Simulation summary

We ran LDA on GaAlO3 [Pm-3m] and found that its N(E) within ~0.2 eV of EF is 0.400 states/eV per atom.

We ran PET-OMAD-S (machine-learned potential) on PdAuGe2 [Pmn21] and found that its formation energy per atom is -0.24 eV atom⁻¹.

When TiMo3Se3Te5 [P3m1] (-1.5% isotropic strain within the (0001) plane) is calculated with rev-vdW-DF2, the theoretical Eg is 0.00 eV.

When cubic Na3PSe4 is calculated with PBEsol, the Poisson's ratio (Voigt–Reuss–Hill average) is 0.357, the speed of sound (longitudinal, polycrystalline) is 3.046 km s⁻¹, the transverse sound velocity vt of the polycrystalline aggregate is 1.437 km s⁻¹ and the ΘD (elastic) is 167.7 K.

We ran PET-MAD-S 1.6 (machine-learned potential) on PtPdTe4 [P21/c] (remark: doubtful: it includes the strain energy of another functional's geometry) and found that its formation energy per atom is -0.26 eV atom⁻¹.

When WMoS4 [P-6m2] (-2.4% isotropic strain within the (0001) plane) is calculated with MACE-MPA-0+D3(BJ) (machine-learned potential), the V/N is 17.2 A^3/atom.

We ran PBE on ZrTiH4 [C2/m] (-3% biaxial strain parallel to (001), zero out-of-plane strain) and found that its Fermi-level density of states is 0.288 states/eV per atom, its E_strained − E_unstrained is 14.85 meV atom⁻¹ and its average of the two in-plane principal stresses (tension taken as positive) is -9.763 GPa.

We ran HSE03 on brookite TiO2 [Pbca] and found that its theoretical Eg (direct) is 3.507 eV. As measured, it has a band gap of 3.0 eV (brookite).

When KSrCO3F [P-6m2] (+4.5% strain applied along the [0001] axis) is calculated with HSE06@PBE, the theoretical Eg is 5.84 eV. As measured, unstrained KSrCO3F (P-6m2) has an optical gap of 6.36 eV (single crystal, UV transmission cut-off wavelength).

When Ga2SeS [P63mc] (+2% strain applied along the [1-100] axis) is calculated with mBJ, the theoretical Eg (direct) is 2.073 eV.

When Co5PdNi [Cm] (-1% biaxial strain in the (001) plane) is calculated with MACE-MPA-0 (machine-learned potential), the E_strained − E_unstrained is 2.262 meV atom⁻¹ and the average of the two in-plane principal stresses (tension taken as positive) is -3.138 GPa.

We ran PET-OMAD-S (machine-learned potential) on Pt3Pb2TeS [R3m] (-1.5% [0001] uniaxial strain, lateral dimensions fixed) (remark: doubtful: it relaxed to a cell whose proportions differ from the given one's by over 8%) and found that its E_strained − E_unstrained is 1.387 meV atom⁻¹ and its uniaxial tensile stress (negative in compression) is -1.423 GPa.

We ran rigid-ion Morse (force field) on MnO [I-4m2] (+0.75% isotropic strain within the (001) plane) and found that its V/N is 13.7 A^3/atom. Measurements on unstrained MnO (Fm-3m) find a volume of 10.98 Å³/atom (diffraction).

When W2MoReTe8 [Pm] is calculated with PBE+D3(BJ), the formation energy per atom is -0.10 eV atom⁻¹.

When YB6 [Pm-3m] is calculated with LDA, the V/N is 9.5 A^3/atom.

We ran r2SCAN on Ba3HfZr2O9 [Cmmm] (remark: doubtful: it includes the strain energy of another functional's geometry) and found that its formation energy per atom is -3.66 eV atom⁻¹.